Computed values

CoGeNiZn (F4̄3m, no. 216) by DFT-PBEsol => V/N 11.6 A^3/atom
Ag₃Te (P6₃/mmc, no. 194) by PET-MAD-S 1.6 (machine-learned potential) => V/N 20.7 A^3/atom
spinel GeMg₂O₄ by DFT-r2SCAN => V/N 10.0 A^3/atom [experiment: volume 10.01 Å³/atom (diffraction)]
Au₃Ca₃PSb₂ (P6̄2m, no. 189) by DFT-r2SCAN => V/N 22.9 A^3/atom
Pb₄Se₄SnTe (Cm, no. 8) by DFT-r2SCAN => V/N 30.0 A^3/atom
InSnTi₄ (P6̄m2, no. 187) by DFT-r2SCAN => V/N 18.3 A^3/atom
AlN (F-43m) by PET-OMat-S (machine-learned potential) => V/N 10.7 A^3/atom [experiment: AlN (P63mc): volume 10.43 Å³/atom (diffraction)]
K₂SSr₂Te₂ (Immm, no. 71) by DFT-PBEsol => V/N 35.3 A^3/atom
IrSe₂Zr₆ (P6̄2m, no. 189) by PET-OMat-S (machine-learned potential) => V/N 20.2 A^3/atom
AlGa₄Ir (I4/mcm, no. 140) by DFT-r2SCAN => V/N 16.6 A^3/atom
InMg₂NaSe₄ (I4̄2m, no. 121) by DFT-HSE06 => V/N 28.4 A^3/atom
HfS₂SeSn₂Te₃ (Cm, no. 8) by rev-vdW-DF2 => V/N 28.7 A^3/atom
SSe₄Sr₅ (I4/mmm, no. 139) by DFT-r2SCAN => V/N 30.2 A^3/atom
Rb4I7Cl (Amm2) by DFT (LDA) => V/N 42.3 A^3/atom
As₃Ba₄La₄Sb (Amm2, no. 38) by PET-OMat-S (machine-learned potential) => V/N 35.4 A^3/atom
LiRbTe₂Zn (I4̄m2, no. 119) by DFT-HSE06 => V/N 30.2 A^3/atom
WMo (Fd-3m) by DFT-PBEsol => V/N 15.5 A^3/atom
AgCsF₆RbSc (R3, no. 146) by SevenNet-l3i5 (machine-learned potential) => V/N 18.6 A^3/atom
K5LiAs2 (R-3m) by DFT-PBEsol => V/N 31.8 A^3/atom
P₃SSc₄ (Cmmm, no. 65) by PET-OMAD-S (machine-learned potential) => V/N 17.8 A^3/atom
Al₃Ti₂Zn (P2/m, no. 10) by DFT-PBEsol => V/N 15.3 A^3/atom
AsBi₂TeY₄ (P2/m, no. 10) by DFT-PBEsol => V/N 28.0 A^3/atom
CuNi₄Ti (R3m, no. 160) by SevenNet-l3i5 (machine-learned potential) => V/N 12.0 A^3/atom
SiTe (Cmc2₁, no. 36) by MACE-MPA-0+D3(BJ) (machine-learned potential) => V/N 27.7 A^3/atom
AlBiCdTe (Cm, no. 8) by DFT-r2SCAN => V/N 33.6 A^3/atom
AlSiTa₄ (I422, no. 97) by DFT-r2SCAN => V/N 16.5 A^3/atom
CdGaSbSe (R3m, no. 160) by PET-OMAD-S (machine-learned potential) => V/N 28.3 A^3/atom
Ni5Pt4 (I4/mmm) by PET-OMat-S (machine-learned potential) => V/N 13.1 A^3/atom
KHI2 (I4/mcm) by DFT-PBEsol => V/N 33.4 A^3/atom
Co7Cu (Imm2) by MACE-MPA-0 (machine-learned potential) => V/N 11.0 A^3/atom
Ag₃PtZn₄ (P4/mmm, no. 123) by DFT-PBEsol => V/N 14.9 A^3/atom
Al₄Cu₂Ti (R3m, no. 160) by r2SCAN+rVV10 => V/N 14.7 A^3/atom